| Formula | Symmetry | experimental value | Method | Eg^HSE06 [eV] |
|---|---|---|---|---|
| monoclinic FeZrO₃F₂ | C2/c, monoclinic | - | HSE06 hybrid DFT | 2.18 |
| orthorhombic nickel(IV) oxide | Pnnm, orthorhombic | - | HSE06 hybrid DFT | 0.58 |
| Al3CrO6 | R32 | - | HSE06 hybrid DFT | 5.58 |
| tetragonal Cr₂VO₆ | P4₂/mnm, tetragonal | - | HSE06 hybrid DFT | 0.00 |
| triclinic Cs₁₈Cu₅O₆Te₆ | P1, triclinic | - | HSE06 hybrid DFT | 2.48 |
| tetragonal NiTiN₂ | I4₁/amd, tetragonal | - | HSE06 hybrid DFT | 1.78 |
| Sr3Fe2O5Cl2 | I4/mmm | band gap = 2.2 eV (ellipsometry) | HSE06 hybrid DFT | 3.67 |
| ScCrIrO6 | P-31c | - | HSE06 hybrid DFT | 0.58 |
| trigonal MnNbI₆ | P312, trigonal | - | HSE06 hybrid DFT | 1.07 |
| cubic K₂RuOsO₆ | Fm3̄m, cubic | - | HSE06 hybrid DFT | 0.50 |
| monoclinic sodium hexafluorocobaltate | P2₁/c, monoclinic | - | HSE06 hybrid DFT | 4.15 |
| RbCuFeF7 | Pc | - | HSE06 hybrid DFT | 2.74 |
| tetragonal K₃Ni₂PdF₉ | P4/mmm, tetragonal | - | HSE06 hybrid DFT | 3.40 |
| monoclinic CuMnF₄ | C2/m, monoclinic | - | HSE06 hybrid DFT | 2.62 |
| monoclinic europous sulfate | P2₁/m, monoclinic | - | HSE06 hybrid DFT | 4.23 |
| orthorhombic Ca₂CoAlO₅ | Ima2, orthorhombic | - | HSE06 hybrid DFT | 0.00 |